At the HSE06 level, HfTiAu2 intermetallic (No. 99) shows a minimum optical phonon frequency ω_min at the Γ point (imaginary modes negative) of 101.1 1/cm. At the HSE06 level, Sr4ZnCdBi4 intermetallic (No. 8) ((001) in-plane biaxial strain of +1.2%) shows a calculated band gap of 0.36 eV. At the rVV10 level, hafnium tungstate (HfW2O8) (No. 164) (+1.6% equibiaxial strain in (0001), other strain components zero) (remark: doubtful: it relaxed to a cell whose proportions differ from the given one's by over 8%) shows an E_strain of 4.913 meV atom⁻¹ and a mean in-plane stress (negative in compression) of 2.977 GPa. According to HISS, yttrium manganese gallium carbide (YMn2Ga2C) (No. 123) (-2% uniaxial strain parallel to [100]) has a calculated band gap of 0.00 eV. According to r2SCAN, Cs2RbAsF6 (No. 225) has a mean atomic volume of 20.9 Å^3/atom. According to r²SCAN+rVV10, Ta3W4Nb (Pmm2) has a N(E) within ~0.2 eV of EF of 0.864 states/eV per atom. According to PBEsol, scandium magnesium oxide (Sc2MgO4) (No. 160) (remark: without LO-TO splitting) has a highest-frequency Γ mode without LO–TO splitting of 650 1/cm. At the r²SCAN0 level, InAlSTe (No. 6) shows a calculated band gap of 1.92 eV. According to HSE06, LaNi2B2C (I4/mmm) (on the lattice of LaIr2B2C) (remark: without LO-TO splitting) has a highest-frequency Γ mode without LO–TO splitting of 1157 1/cm. According to BEEF-vdW, barium vanadium nitride (BaVN3) (No. 63) has a N(E) within ~0.4 eV of EF of 0.225 states/eV per atom. At the PBEsol level, ScIn2AlN4 (C2/m) shows an ε(0) of 41.4. At the LDA level, barium strontium calcium oxide (BaSr3Ca2O6) (No. 12) shows a formation enthalpy of -3.23 eV/atom. According to r2SCAN, In5P3As2 (No. 119) has a length of lattice vector a of 4.236 angstrom, a cell parameter along the c axis of 29.90 angstrom, a theoretical density of 5.057 g/cm^3 and an average nearest-neighbor distance of 2.581 angstrom. At the r2SCAN level, Cs2K2Na3LiTe4 (No. 42) shows an average ε∞ of 3.965 and a n_avg (long-wavelength limit, mean over directions) of 1.991. At the HSE06 level, Ni4Al3Ge (Im-3m) shows a bulk modulus B0 of 176 GPa. At the PET-OMAD-S (machine-learned potential) level, Ge2Si3 (R-3m) shows a mean atomic volume of 21.0 Å^3/atom. According to r2SCAN, Sr2ZnAsBi (Cmc21) has a length of lattice vector a of 4.475 angstrom, a b lattice parameter of 18.77 angstrom, a cell parameter along the c axis of 7.407 angstrom, a theoretical density of 5.600 g/cm^3, an average nearest-neighbor distance of 2.791 angstrom and a mean shortest distance from As to any other atom of 2.429 angstrom. At the HSE06 level, TiRh2 intermetallic (No. 65) ((001) in-plane biaxial strain of +0.5%) (remark: without LO-TO splitting) shows a highest-frequency Γ mode without LO–TO splitting of 286 1/cm. Experimentally, unstrained GeTe (distorted rock salt, R3m) has a band gap of 0.6 eV. According to r²SCAN0, rhombohedral germanium(II) telluride (-2.4% equibiaxial strain in (10-10), other strain components zero) has a calculated band gap of 1.02 eV. Experiment gives unstrained BP (F-43m) a refractive index of 3.34 (at 458 nm, 298 K, Brewster angle). Experiment gives unstrained BP (zincblende, F-43m) an electronic permittivity of 8.6. At the r2SCAN level, wurtzite boron monophosphide (No. 186) (ε = -3.6% along [0001], all other strain components zero) shows a minimum optical phonon frequency ω_min at the Γ point (imaginary modes negative) of 212.1 1/cm, an average ε∞ of 8.662, a n_avg (long-wavelength limit, mean over directions) of 2.943 and a double refraction (ne − no) of 0.028. According to PET-MAD-S 1.6 (machine-learned potential), Zn4S2SeTe (No. 82) has an elastic stiffness c44 of 41.25 GPa, an isotropic Poisson ratio (VRH) of 0.293, a longitudinal wave speed cL in a polycrystal of 4.564 km/s, a polycrystalline transverse sound velocity of 2.470 km/s and a Debye temperature from elastic wave velocities of 291.2 K. According to PET-OMat-S (machine-learned potential), sodium gadolinium selenide (NaGdSe2) (No. 166) ((0001) in-plane biaxial strain of -2.4%) has an E_strain of 9.083 meV atom⁻¹ and a mean in-plane stress (negative in compression) of -2.295 GPa. At the r2SCAN level, CoSi (Immm) (+1.12% shear strain between [010] and [001]) shows a calculated band gap of 0.00 eV. At the r2SCAN level, Ti3MoNi2 intermetallic (No. 123) shows a length of lattice vector a of 3.109 angstrom, a cell parameter along the c axis of 8.791 angstrom, a theoretical density of 6.977 g/cm^3, an average nearest-neighbor distance of 2.621 angstrom and a mean nearest-neighbour (NN) distance of nickel for a coordination number of 14 of 2.803 angstrom. According to PET-OMat-S (machine-learned potential), RbSbTe2 (R-3m) has an isotropic shear modulus μ (Hill approximation) of 13.55 GPa, an aggregate Young's modulus Y (VRH) of 34.35 GPa, an elastic stiffness c11 of 45.27 GPa, an elastic stiffness c12 of 11.23 GPa, an elastic stiffness c13 of 17.32 GPa and an elastic stiffness c33 of 38.86 GPa. According to r2SCAN, GaZn2SbSO5 (No. 1) (remark: doubtful) has a hole eff. mass (directional harmonic avg.) of 0.962 m0. According to HSE06, LiZrIrSn (F-43m) (remark: doubtful: it includes the strain energy of another functional's geometry) has a formation enthalpy of -0.95 eV/atom. At the PBEsol+D3 level, K3ClI2 (P-3m1) shows a mean atomic volume of 37.7 Å^3/atom. According to PBEsol, Ba5Mg intermetallic (No. 123) has a product of resistivity and electron mean free path in the ab plane of 20.49 10⁻¹⁶ Ω m², a c-axis resistivity–mean free path product of 41.27 10⁻¹⁶ Ω m², an isotropic Poisson ratio (VRH) of 0.225, a longitudinal wave speed cL in a polycrystal of 2.188 km/s, a polycrystalline transverse sound velocity of 1.303 km/s and a Debye temperature from elastic wave velocities of 115.0 K. At the PBEsol level, Sc3Ag2Zn3 intermetallic (No. 189) shows a N(E) within ~0.2 eV of EF of 0.867 states/eV per atom. According to MACE-MPA-0 (machine-learned potential), TaV5Rh2 intermetallic (No. 115) has a minimum optical phonon frequency ω_min at the Γ point (imaginary modes negative) of 95.30 1/cm. At the PBEsol level, Ba2Sr4Se3Te3 (No. 12) shows an average ε∞ of 5.924 and a n_avg (long-wavelength limit, mean over directions) of 2.434.